Calculated properties

[GGA-PBEsol] HfZrFe4Si2 in P4/mmm: B0 = 226 GPa
[r²SCAN] Rb2TiO3 in P-1: B0 = 31 GPa
[GGA-PBEsol] Sc5Ta6N12 in R-3m: B0 = 295 GPa
[r2SCAN+rVV10] LiHg2InS4 in Pmn21: B0 = 49 GPa
[r²SCAN] Fe7Al in I4/mmm: B0 = 170 GPa
[r²SCAN] NiGeTe in P213: B0 = 98 GPa
[r²SCAN] LaY2Ni2CuSi5Se in Pmmn: B0 = 99 GPa
[r²SCAN] K2HfO2(O2) in C2/c: B0 = 42 GPa
[r²SCAN] ScHf2TaC4 in R-3m: B0 = 238 GPa
[r²SCAN] YZn in Cmcm: B0 = 62 GPa; vs experimental value: YZn (Pm-3m): bulk modulus 62 GPa
[r²SCAN] CuPt3O4 in Cmmm: B0 = 193 GPa
[GGA-PBEsol] Ba4PdPt3Si4 in R3: B0 = 78 GPa
[r²SCAN] SrPbHfGeO6 in F-43m: B0 = 184 GPa
[r²SCAN] hcp elemental rhodium: B0 = 282 GPa; vs experimental value: Rh (fcc, Fm-3m): bulk modulus 264 GPa (ultrasound)
[r2SCAN+rVV10] Ba2SrTi2O7 in I4/mmm: B0 = 139 GPa
[r²SCAN] Ta2Re4Fe6Os in R-3m: B0 = 238 GPa